Crystal	Symmetry	Case	Theory	Remark	Result	experimental value
Pb2STe	R-3m	(11-20) surface, 6.5 Å film	SevenNet-l3i5 (machine-learned potential)	-	surface energy 0.4 J/m²	-
orthorhombic Bi2Se3	Pnma	(001) surface plane, film 11.4 angstroms in thickness	vdW-DF2	-	electron affinity 4.4 eV	-
ZrTiSi2	Pmc21	neutral Ti vacancy, 32-atom cell, from the pure elements	GGA-PBEsol	-	formation energy 3.6 eV	-
Ga2AlAsN2	Pm	-	PET-OMat-S (machine-learned potential)	-	formation energy -0.4 eV per atom	-
Al2PAs	R3m	(11-20) surface plane, film 5.9 angstroms in thickness	DFT-LDA	doubtful: it includes the strain energy of another functional's geometry	surface energy 1.0 J/m²	-
NiAl	R-3m	(10-10) surface plane, film 5.5 angstroms in thickness	r²SCAN	-	density of states within about 0.2 eV of the Fermi level 0.693 states/eV per atom	-
VSnS4	P2/m	-	PBE+D3(BJ)	-	magnetic moment 0.1 μB per atom	-
NbSSe	P-3m1	sheet, 2 layers	PBE+D3(BJ)	-	mean distance to the nearest neighbour 2.505 Å; height between the outermost atoms 9.246 Å; mean spacing of the layers 5.930 Å	-
Li2AgF5	Cmcm	-	PBE+D3(BJ)	doubtful: it relaxed to a cell whose proportions differ from the given one's by over 8%	formation energy -2.1 eV per atom	-
SnGeSeTe	Cm	-	HSE06@PBE	-	calculated band gap 0.3 eV	-
CdHgSTe	P3m1	-	HSE	-	calculated band gap 0.3 eV	-
CV2	P-3m1	(10-10) surface plane, film 5.0 angstroms in thickness	GGA-PBEsol	-	density of states within about 0.2 eV of the Fermi level 1.323 states/eV per atom	-
Pb3Hf3N8	Imm2	substitutional carbon on the nitrogen site (site 4 of 4), on 1 of 16 sublattice sites	r²SCAN	doubtful	net spin moment of the cell 0.444 μB; largest spin moment on one atom 0.152 μB	-
bcc Fe	-	(110) surface plane, film 7.9 angstroms in thickness	GGA-PBEsol	-	work function 5.0 eV	work function 5.12 eV ((110) face)
YLuO3	C2/m	-	MACE-MPA-0 (machine-learned potential)	-	bulk modulus 153 GPa	-
VSnO4	Cmmm	-	GGA-PBEsol	-	density of states within about 0.2 eV of the Fermi level 0.315 states/eV per atom; spin polarisation near the Fermi level 99.99 %; largest spin moment on one atom 1.000 μB	-
PtNiGeSi	Pmn21	(100) surface plane, film 7.0 angstroms in thickness	GGA-PBEsol	-	surface energy 1.6 J/m²	-
hexagonal GeSb4Te7	P-3m1	Ti substituting for Sb (site 1 of 2), 8.33% Ti	GGA-PBE	-	net spin moment of the cell 1 μB; largest spin moment on one atom 0.704 μB	-
ScInN2	P4/mmm	-	LAK	doubtful: it includes the strain energy of another functional's geometry	formation energy -1.0 eV per atom	-
Sc3In2N5	I4/mmm	-	GGA-PBE	-	formation energy -1.0 eV per atom	-
MoSi2-type Au2Al	-	-	r²SCAN	-	density of states within about 0.2 eV of the Fermi level 0.226 states/eV per atom; mean Fermi velocity 12.27 10⁵ m/s	-
Bi3SbSeSTe4	-	2D sheet	HSEsol	doubtful	ionization energy 5.7 eV	-
Sb2S3	R-3m	2D sheet, N = 2 layers	LDA (VWN)	-	electron effective mass 0.14 electron masses	-
TaAl	Cmmm	-	GGA-PBE	-	volume 17 Å³ per atom	-
Ta	Im-3m	Au substituting for Ta, 1 in 32	r²SCAN	doubtful: it includes the strain energy of another functional's geometry	substitution energy -0.4 eV	-
AlB2N3	Cm	neutral N vacancy (next to 2 B), 30-atom cell, from the pure elements	DFT-LDA	doubtful: it includes the strain energy of another functional's geometry	formation energy 6.1 eV	-
SnGeO4	Cmmm	(010) surface, 13.1 Å film	GGA-PBEsol	-	electron affinity 6.5 eV	-
GeSb2Se2Te2	R3m	-	rVV10	doubtful	electron effective mass 0.13 electron masses	-
Sr2ZrSnO6	I4/m	substitutional scandium on the strontium site, on 1 of 6 sublattice sites	GGA-PBEsol	doubtful: the moment doesn't fit the electron count, so bands are partly filled on this k-mesh	net spin moment of the cell 0.782 μB; largest spin moment on one atom 0.534 μB	-
Li2PbGeS4	I-42m	neutral Li vacancy, 32-atom cell	r²SCAN	-	mean outward shift of the defect site's first shell of neighbours 0.003 Å; largest shift of a host atom 0.256 Å	-
cubic Laves phase HfW2	-	substitutional sodium on the hafnium site, on 1 of 8 sublattice sites	GGA-PBEsol	-	density of states within about 0.4 eV of the Fermi level 0.616 states/eV per atom	-
CSi3	P3	-	GGA-PBE	-	volume 15 Å³ per atom	-